crystal  symmetry  functional  remark  heat of formation [eV/atom]  experimental value
LuScB2S6  R-3  revTPSS  doubtful: the result may have an error that comes from the set-up or the analysis  -1.16  -
La<sub>3</sub>Ge<sub>7</sub>  Cmmm, orthorhombic  DFT (PBEsol)  -  -0.59  -
NiFe  R-3m, rhombohedral  DFT (PBEsol)  -  0.04  -
Ti3Se4Te2  P-3m1  DFT (PBEsol)  doubtful: it includes the strain energy of another functional's geometry  -0.99  -
MgHg<sub>2</sub>SnO<sub>5</sub>  P3m1, trigonal  MS2  doubtful: it includes the strain energy of another functional's geometry  -1.06  -
In<sub>2</sub>GaSb<sub>3</sub>  P3m1, trigonal  MACE-MPA-0 (machine-learned potential)  -  -0.12  -
Ti<sub>3</sub>Ge  Pm-3n, cubic  r2SCAN meta-GGA  -  -0.44  -
As<sub>4</sub>PI  P4mm, tetragonal  rev-vdW-DF2  -  0.26  -
tetragonal AgCr3N  P-4m2  DFT-LDA  doubtful: it includes the strain energy of another functional's geometry  -0.19  -
PdSn<sub>4</sub>  Ccce, orthorhombic  TPSS  doubtful: it includes the strain energy of another functional's geometry  -0.28  formation enthalpy -135 kJ/mol
Pb<sub>2</sub>ScTaO<sub>6</sub>  P4/mmm, tetragonal  MACE-MPA-0 (machine-learned potential)  -  -2.48  -
ordered Sn<sub>0.75</sub>Ge<sub>0.25</sub>O<sub>2</sub>  Cmmm, orthorhombic  SevenNet-0 (machine-learned potential)  -  -1.66  -
LiInS<sub>2</sub>  P3m1, trigonal  DFT (PBE)  -  -0.67  -
Hf5AlSiC3  R3m  DFT (PBEsol)  -  -0.87  -
LaYSc<sub>2</sub>O<sub>6</sub>  P4/mmm, tetragonal  RPBE  -  -3.02  -
ordered PdNi<sub>3</sub>Ge<sub>0.5</sub>Si<sub>3.5</sub>  Pm, monoclinic  MACE-MPA-0 (machine-learned potential)  -  -0.48  -
MgTiO<sub>3</sub>  P4mm, tetragonal  r2SCAN meta-GGA  -  -3.03  MgTiO3 (geikielite, rhombohedral, R-3): formation enthalpy -1573 kJ/mol (298 K)
ordered HgS<sub>0.5</sub>Te<sub>0.5</sub>  P3m1, trigonal  r2SCAN meta-GGA  doubtful  -0.15  -
GeIn<sub>3</sub>SbS<sub>7</sub>  P3m1, trigonal  DFT-LDA  -  -0.55  -
cubic SrTiO<sub>3</sub>  -  DFT (PBE)  -  -3.12  formation enthalpy -400.9 kcal/mol, or -3.477 eV/atom (298 K)
ScInN2  C2/m  LAK  doubtful: it includes the strain energy of another functional's geometry  -0.96  -
Zn<sub>3</sub>InGaO<sub>6</sub>  R3m, rhombohedral  DFT (PBE)  -  -1.57  -
EuAl2Te4  P4/nbm  PBE+U  -  -1.08  -
Zn<sub>3</sub>SeTe<sub>2</sub>  Imm2, orthorhombic  MACE-MPA-0 (machine-learned potential)  -  -0.56  -